DFT-r2SCAN run on Ta3Zr2MgC6 [C2/m] finished: density = 9.63 g/cm³, energy above competing phases = 52 meV/atom, cohesive energy = 7.53 eV/atom, states at Fermi level = 0.16 per eV per atom
DFT-r2SCAN run on TlBa2NbO6 [Fm-3m], (210) surface finished: ionization energy = 5.29 eV
DFT-r2SCAN run on Ru2KGe5 [I4/mcm] finished: volume = 22.8 Å³/atom
DFT-r2SCAN run on CuBaSi [P2_13] finished: volume = 24.1 Å³/atom
evGW0 run on Hf2CaSrO6 [P4_2/nmc] finished: calculated band gap = 6.88 eV
DFT-r2SCAN run on Y4CaN4 [P2/m] finished: formation energy = -1.64 eV/atom
r2SCAN+rVV10, with faces that a learned potential relaxed and DFT didn't run on Bi3Sb5O12 [I-43m] finished: formation energy of a 5 nm particle, from slabs that a learned potential relaxed and DFT didn't = -1.344 eV per atom
DFT-HSE06 run on α-PbTeO3 finished: calculated band gap = 4.27 eV
DFT-r2SCAN run on K2CN2 [C2/m] finished: formation energy = -0.60 eV/atom
the Bethe-Salpeter equation (on r2SCAN's bands) run on BiRhHf15Ti7O48 [Cmm2] finished: binding energy of the lowest singlet exciton by the Bethe-Salpeter equation = 0.347 eV
optB86b-vdW run on BeCuTe2 [P-4m2] finished: density = 5.76 g/cm³, energy above competing phases = 49 meV/atom, states at Fermi level = 0.47 per eV per atom
DFT-HSE06 run on monoclinic Ga2S3 [Cc], carriers: holes finished: hole mass in HSE06, in the lightest direction = 0.50 mₑ, hole mass in HSE06, in the heaviest direction = 6.40 mₑ, assured density-of-states mass of the holes in HSE06 = 1.84 mₑ, complexity factor of the holes in HSE06 = 2.4, assured complexity factor of the holes in HSE06 = 2.2, least vertical distance from the holes' band to the next, near its edge, in HSE06 = 0.17 eV
derived from HSE06, and from the study of self-trapping (r2SCAN, with the carrier's self-interaction removed), with any spin-orbit correction run on Ba2Mo2O4(OH)F7 [P1] finished: calculated band gap, with any spin-orbit shift, less the depth of the self-trapped hole's level = 1.71 eV
r2SCAN+rVV10, against HSE06's band edges run on 2H-SiC [P6_3mc], C-site B (B_{C}) finished: dopant acceptor level above the valence-band top = 0.82 eV, defect's deepest level, from the nearer band edge = 0.82 eV
DFT-r2SCAN run on Co2FeSi3 [P2_12_12_1], (0 0 1) surface plane finished: surface energy = 2.03 J/m2
r2SCAN+D4 run on BPO4NH3 [P3] finished: volume = 9.3 Å³/atom
DFT-r2SCAN run on Cu2S [I4132] finished: volume = 14.0 Å³/atom; vs observed: Cu2S (P43212): volume = 15.02 Å³/atom (diffraction)
HSE06+D3 run on CdHg2Se2S [Cmc2_1] finished: net magnetic moment = 0.00 μB/atom
DFT-r2SCAN run on Cr2Tl2O7 [R3m] finished: formation energy = -1.49 eV/atom
DFT-r2SCAN run on Ti3Sc2B2C4 [P6_3/mmc] finished: net magnetic moment = 0.00 μB/atom
RPBE run on ordered PdSn0.5Ge0.5 [P2_1/m], (0 1 1) surface plane finished: adsorption energy of C by RPBE = 4.10 eV, adsorption energy of CH3 by RPBE = 0.50 eV, adsorption energy of C less that of CH3 by RPBE = 3.60 eV
r2SCAN+U run on Zn15Ni13Co2O32H2 [Cm] finished: calculated band gap = 0.00 eV
r2SCAN+DMFT at 600 K with a fixed double counting run on Pd4Rh2Co3 [Cm], double counting: fixed, kelvin: 600 finished: magnetic ions' share of the states at the poorer edge of the gap by DMFT, taken as 0 if there is no gap or a wide band sets it = 0.00 %
DFT-r2SCAN run on AlGaIrLi [F-43m] finished: net magnetic moment = 0.00 μB/atom